| Compound | Symmetry | System | Functional | Remark | Result | experiment |
|---|---|---|---|---|---|---|
| lithium aluminum telluride | I-42d, No. 122 | - | phonons at Γ and the response to a field (r²SCAN+rVV10) | - | static permittivity, as AMSET was given it 7.6; polar phonon's effective energy 40 meV | - |
| HfTi5N5 | Cm, No. 8 | - | DFT-r2SCAN | - | calculated band gap 0.0 eV | - |
| BaAg4Se3 | Cmcm, No. 63 | - | DFT-HSE06 | - | calculated least direct gap 0.81 eV | - |
| Li2NiO3 | C2/m, No. 12 | - | r²SCAN+U | - | share of the heat-carrying phonons' scattering that is by four-phonon collisions at 300 K by the Boltzmann equation in r2SCAN+U 12.8 % | - |
| In2BiP | I-42d, No. 122 | - | r²SCANh | - | density 6.26 g/cm³; energy above competing phases 43 meV/atom | - |
| CeGaSbO6 | P312, No. 149 | (10-11) surface plane | DFT-r2SCAN | may be polar | surface energy 1.1 J/m² | - |
| Pd8GaGe2 | Immm, No. 71 | - | DFT-r2SCAN | - | calculated band gap 0.0 eV | - |
| cubic antiperovskite Ca3BiN | - | - | DFT-r2SCAN | - | volume 23 Å³ per atom | volume 23.36 Å³/atom (diffraction) |
| Ag2TeO3 | P21/c | - | Boltzmann equation in r²SCAN | - | mean width of the phonons, as a share of their frequency, at 300 K by the Boltzmann equation in r2SCAN 16.63 % | - |
| mullite-type Bi2Al4O9 | - | - | Pollmann-Büttner model on r²SCAN+rVV10, with the ions' screening | - | binding energy of the direct exciton with the ions' screening 0.1334 eV; radius of the direct exciton with the ions' screening 5.3 Å | - |
| Y5ZrN4 | C2/m | - | DFT-r2SCAN | - | volume 17 Å³ per atom | - |
| HgP | R-3m, No. 166 | gap: own, wavelength: 589, thickness: 500 | r²SCAN with independent particles and r²SCANh's gap, where absorption reaches 1 per μm | by direct transitions alone, 0.52 eV above the indirect gap | photon energy at which absorption reaches 1 per μm 1.17 eV | - |
| Zr2ZnAl3 | R-3m, No. 166 | - | r²SCAN+rVV10 | - | width of the hyperbolic range of photon energy 0.00 eV; chroma C* 2; lightness L* 79; redness a* 1; yellowness b* 2; least plasma energy over polarisations 2.72 eV | - |
| C-type aluminum metaphosphate | Cc, No. 9 | - | DFT-r2SCAN | - | formation energy -2.5 eV per atom | - |
| MgHf4N5 | I4/m | - | DFT-r2SCAN | - | density 11.84 g/cm³; energy above competing phases 17 meV/atom; cohesive energy 6.94 eV/atom; states at Fermi level 0.19 per eV per atom | - |
| Li8GeO6 | P63cm | wavelength: 193, thickness: 2000, diameter: 50, bias: 3, gap: HSE06, bands: semilocal, shift: 0.75 | AMSET (on r²SCAN's bands) | with an input set by hand | mobility of electrons in the photodiode 68.9 cm²/(V s); mobility of holes in the photodiode 2.1 cm²/(V s) | - |
| BaAg3Al5 | Cmcm, No. 63 | - | revTPSS | - | density 5.34 g/cm³; states at Fermi level 0.34 per eV per atom | - |
| Mg2Te3O8 | C2/c | - | phonons at Γ and the response to a field (r²SCAN) | - | static permittivity, as AMSET was given it 14.9; polar phonon's effective energy 57 meV | - |
| CaZnSn2As4 | I-4 | - | r²SCAN+rVV10 | - | Debye mean of the sound speeds 1.94 km/s; highest sound speed in any direction 4.04 km/s; lowest sound speed in any direction 1.45 km/s; acoustic impedance of a polycrystal 18.5 MRayl; least lattice thermal conductivity at 300 K by Cahill's model 0.42 W/(m K) | - |
| Pb2B2O5 | P1 | - | DFT-HSE06 | - | magnetic moment 0.0 μB per atom | - |
| monoclinic scandium oxyfluoride | P2_1/c, No. 14 | - | r²SCAN0 | - | formation energy -4.2 eV per atom | - |
| CaCu2O2 | P4_12_12, No. 92 | - | DFT-HSE06 | - | lattice thermal conductivity in its best direction at 300 K by the Boltzmann equation in HSE06 4.97 W/(m K) | - |
| Zr4Ga3Ge | Pmm2, No. 25 | (111) surface plane | DFT-r2SCAN | - | surface energy 1.7 J/m² | - |
| Ce3Th4O14 | C2/m, No. 12 | - | r²SCAN+rVV10 | - | density 8.87 g/cm³; energy above competing phases 8 meV/atom; cohesive energy 7.77 eV/atom | - |